Simulation summary

We ran r²SCAN+SOC on Al4CuPtCaSr (C2) (Amm2 order) and found that its electronic DOS in a window of about ±0.4 eV centered on the Fermi energy is 0.402 states/eV per atom.
Experiment gives AlCuS2 (I-42d) a refractive index of 2.4 (chalcopyrite). When chalcopyrite AlCuS2 is calculated with DD-PBE0, the strong-absorption onset (α = 10 μm⁻¹) is 4.055 eV, the reflectance at 589 nm is 18.20 %, the real part of the complex refractive index at 589 nm is 2.488, the k (589 nm) is 0.000, the real part of the complex refractive index at 193 nm is 2.331 and the k (193 nm) is 1.029.
When GaAl6P4As3 (R3m) is calculated with PET-OMAD-S (machine-learned potential), the heat of formation is -0.5 eV/atom.
We ran DFT-PBEsol on Ti4RuAu (P4/mmm) and found that its heat of formation is -0.4 eV/atom.
When Co8CuW2Ti (P3m1) is calculated with DFT-PBEsol, the cell volume per atom is 11 A^3/atom.
We ran hybrid DFT (HSE06) on GaNF (C2/m) (remark: doubtful) and found that its hole effective mass mh* harmonically averaged over directions is 2.324 mₑ.
When Ga6AsP5 (C222) (+1.6% uniaxial strain along [010]) is calculated with DFT-PBEsol, the E_strain is 1.481 meV atom⁻¹ and the applied uniaxial stress (σ > 0 for tension) is 1.553 GPa.
In experiments on unstrained PtMn3 (cubic L1_2, Pm-3m), the band gap is 0 eV (metallic, no gap). We ran DFT (r2SCAN) on PtMn3 (P-4m2) (-1.6% uniaxial strain along [100]) and found that its theoretical band gap Eg is 0.0 eV.
We ran MACE-MPA-0+D3(BJ) (machine-learned potential) on C2H2N2S (Pnma) (remark: without LO-TO splitting) and found that its maximum zone-center phonon frequency (no LO-TO splitting) is 3333 cm^-1.
We ran DFT-PBEsol on Pt3CoW2Ti2Si8 (C2/m) (at 4 GPa) and found that its largest Pt–ligand distance in the first coordination shell is 2.518 Å and its relative volume change is -2.107 %.
When Pd9CoMn2 (I4/mmm) (I4/mmm order with 67% unlike pairs) is calculated with SevenNet-0 (machine-learned potential), the polycrystalline transverse sound velocity is 1.975 km s⁻¹ and the elastic-constant Debye temperature TD is 267.7 K.
We ran GW (G0W0 from PBE) on BeHgMgS3 (P3m1) and found that its theoretical minimum vertical band gap is 2.135 eV.
When Al2InBN4 (P2/m) is calculated with PET-OMat-S (machine-learned potential), the cell volume per atom is 9 A^3/atom.
When CoCaO2 (P4/mmm) (at 4 GPa) is calculated with OFR2, the spin polarization near EF is -69.62 % and the maximum atom-resolved spin moment is 1.384 μ_B.
When Rb2VBr2I4 (I4/mmm) is calculated with DFT (r2SCAN), the cell volume per atom is 38 A^3/atom.
When Pt3Pd3Co (R3m) (spins ferromagnetic) is calculated with DFT (r2SCAN) (remark: doubtful), the cell volume per atom is 15 A^3/atom.
We ran DFT (LDA) on InTe2 (P-3m1) and found that its electronic DOS in a window of about ±0.2 eV centered on the Fermi energy is 0.516 states/eV per atom and its average vF is 8.546 10⁵ m/s.
When SiCoGe (Pnma) (+1% uniaxial strain along [010]) is calculated with PBEsol+DMFT, the largest long-lived d-shell local moment in the paramagnetic state is 0.145 μ_B, the largest instantaneous d-shell moment m_inst is 1.339 μ_B and the ratio of the quasiparticle effective mass to the band mass is 1.270.
We ran hybrid DFT (HSE06) on MnMgF6 (Fm-3m) (spins up-up-down-down) and found that its theoretical band gap Eg is 5.2 eV.
When CoMo5Ta2 (Pmmm) is calculated with PET-OMat-S (machine-learned potential), the Hill-averaged shear modulus GH is 87.85 GPa, the polycrystalline Young's modulus (Hill) is 233.4 GPa, the Poisson's ratio (Voigt–Reuss–Hill average) is 0.328, the polycrystalline P-wave velocity is 5.383 km s⁻¹, the polycrystalline transverse sound velocity is 2.721 km s⁻¹ and the elastic-constant Debye temperature TD is 362.3 K.
We ran PET-OMat-S (machine-learned potential) on USbBi (P4/nmm) (+2.4% biaxial strain in the (001) plane) and found that its cell volume per atom is 30 A^3/atom.
We ran LDA (VWN) on YPt4Ag (F-43m) and found that its electronic DOS in a window of about ±0.2 eV centered on the Fermi energy is 0.676 states/eV per atom.
We ran LAK on Sc3As2Se (P63/mmc) (+3% uniaxial strain along [0001]) and found that its theoretical band gap Eg is 0.0 eV.
When ordered HfS1.5Te0.5 (P3m1) is calculated with rev-vdW-DF2, the min. optical phonon freq. at Γ (imag. as negative) is 34.25 cm^-1.